DFT-LDA predicts that SrGe2Sb2 (space group No. 166) has a volume of 27.1 Å3/atom. N12 predicts that Zn3N2 (space group R-3c) has an elastic tensor component C33 of 180.0 GPa, an elastic tensor component C44 of 42.95 GPa, a Poisson's ratio (Voigt–Reuss–Hill average) of 0.345, a longitudinal wave velocity of the polycrystalline aggregate of 5.707 km/s, a transverse sound velocity vt of the polycrystalline aggregate of 2.778 km/s and a Debye temperature from elastic wave velocities of 416.0 K. DFT (r2SCAN) predicts that ZnSc2O (space group R-3m) has a Debye temperature from elastic wave velocities of 511.6 K. Tersoff (force field) predicts that 6H-SiC (started as P63mc (form 2)) has a volume of 10.1 Å3/atom. When it is measured, the volume is 10.36 Å³/atom (6-layer polytype, diffraction).